Formula	Symmetry	Case	Theory	Remark	Result	lab value
rock-salt BaSe	Fm-3m	-	GW (G₀W₀@LDA)	-	theoretical band gap 2.80 eV	band gap = 3.6 eV
As$_3$BN$_4$	#215	at the lattice parameters of In$_3$BN$_4$	SevenNet-0 (machine-learned potential)	-	softest optical mode frequency at q = 0 (negative if unstable) -326.2 1/cm	-
Cs$_2$KIrBr$_6$	#225	-	HSE06 hybrid DFT	-	theoretical band gap 3.03 eV	-
Rb$_2$PdO$_2$	#36	at the lattice parameters of K$_2$PdO$_2$	r2SCAN meta-GGA	-	mean NN distance 2.280 angstrom; average first-shell bond length around the Rb site 2.679 angstrom	-
ordered In$_{0.2}$Ga$_{0.8}$P$_{0.2}$As$_{0.8}$	#160	at a pressure of 1 GPa	DD-r2SCANH	-	theoretical minimum vertical band gap 1.024 eV	-
Sc2Se3	R-3m	-	DFT-LDA	-	formation energy from the elements -1.68 eV atom⁻¹	-
ScNi$_2$Si	#194	-	DFT (PBEsol)	-	theoretical band gap 0.00 eV	-
SrCaPt$_3$Zn	#160	at a pressure of 10 GPa	r2SCAN meta-GGA	without LO-TO splitting	highest-frequency Γ mode without LO–TO splitting 263 1/cm	-
Pb$_4$HgSTe$_4$	#166	-	HSE06 hybrid DFT	-	theoretical minimum vertical band gap 0.966 eV	-
RbMgSbCl$_6$	#149	at the lattice parameters of RbMgSbBr$_6$	DD-r2SCANH	-	theoretical band gap 5.80 eV	-
TiV$_4$W	#216	-	HSEsol	-	theoretical band gap 0.00 eV	-
MoSnO4	P213	+3% biaxial strain in the (001) plane	r2SCAN meta-GGA	-	softest optical mode frequency at q = 0 (negative if unstable) 40.20 1/cm; orientationally averaged electronic relative permittivity ε$_r$,∞ 4.130; static refractive index n(0) averaged over directions 2.032	-
theta-Al2O3	C2/m	-2% biaxial strain in the (001) plane	r2SCAN meta-GGA	-	d$_{max}$ from Al to its first coordination shell 1.967 angstrom; ε$_{zz}$ (z normal to the (001) plane) 1.128 %	-
LaScSi	#139	-	DFT (PBEsol)	-	density of states within about 0.2 eV of the Fermi energy 1.245 states/eV per atom; G$_H$ 24.75 GPa; Young's modulus (Voigt–Reuss–Hill average) 65.76 GPa; stiffness matrix element C11 102.6 GPa; stiffness matrix element C12 46.57 GPa; stiffness matrix element C13 37.44 GPa	-
LiScAgAl	#216	-	MACE-MPA-0 (machine-learned potential)	without LO-TO splitting	highest-frequency Γ mode without LO–TO splitting 360 1/cm	-
ScAsS2	C2/c	-	HISS	-	theoretical band gap 0.00 eV	-
MgLu$_2$SiO$_6$	#148	-	DFT (PBEsol)	-	orientationally averaged electronic relative permittivity ε$_r$,∞ 4.189; static refractive index n(0) averaged over directions 2.047; n$_e$ − n$_o$ -0.036	-
RuGe	#166	-	optB88-vdW	-	density of states within about 0.2 eV of the Fermi energy 1.256 states/eV per atom; mean magnitude of the group velocity on the Fermi surface 2.841 10⁵ m/s	-
Sc$_2$InN$_3$	#47	-	HSE06 hybrid DFT	-	theoretical band gap 1.75 eV	-
GaAl4As5	I-4m2	-	SCAN0	-	theoretical band gap 2.83 eV	-
CoNiCuAl$_2$	#156	-	r2SCAN-L	-	V/N 13.1 Å^3/atom	-
YCu$_2$Sn	#225	-	PET-OMAD-S (machine-learned potential)	-	formation energy from the elements -0.41 eV atom⁻¹	-
CsCa$_2$TaO$_5$	#71	-	r2SCAN meta-GGA	-	softest optical mode frequency at q = 0 (negative if unstable) 87.53 1/cm; orientationally averaged electronic relative permittivity ε$_r$,∞ 3.906; static refractive index n(0) averaged over directions 1.976	-
Sc3SeS	P2/m	-	DFT (PBEsol)	-	formation energy from the elements -1.46 eV atom⁻¹	-
Mg$_2$Hg$_4$SeS$_5$	#8	-	PET-OMAD-S (machine-learned potential)	-	transverse sound velocity v$_t$ of the polycrystalline aggregate 1.531 km/s; θ$_D$^el 176.4 K	-
delta-Al$_3$Ni$_2$	#164	-2% uniaxial deformation along [11-20]	HSE06 hybrid DFT	-	theoretical band gap 0.00 eV	-
Mo$_5$Nb$_3$	#123	-	WC	doubtful: it includes the strain energy of another functional's geometry	formation energy from the elements -0.12 eV atom⁻¹	-
NbMn$_4$Al	#216	-	MACE-MPA-0 (machine-learned potential)	-	bulk modulus B$_0$ 199 GPa	-
Hf$_2$IrPd	#139	-	r2SCAN meta-GGA	-	density of states within about 0.2 eV of the Fermi energy 0.743 states/eV per atom; mean magnitude of the group velocity on the Fermi surface 4.977 10⁵ m/s	-
VZnGa$_2$	#123	-	MACE-MPA-0 (machine-learned potential)	-	V/N 14.5 Å^3/atom	-
NaLi$_2$LaSb$_2$	#164	-	sX-LDA	-	theoretical band gap 0.31 eV	-
La$_3$YO$_8$	#8	-	MACE-MPA-0 (machine-learned potential)	-	softest optical mode frequency at q = 0 (negative if unstable) 95.95 1/cm	-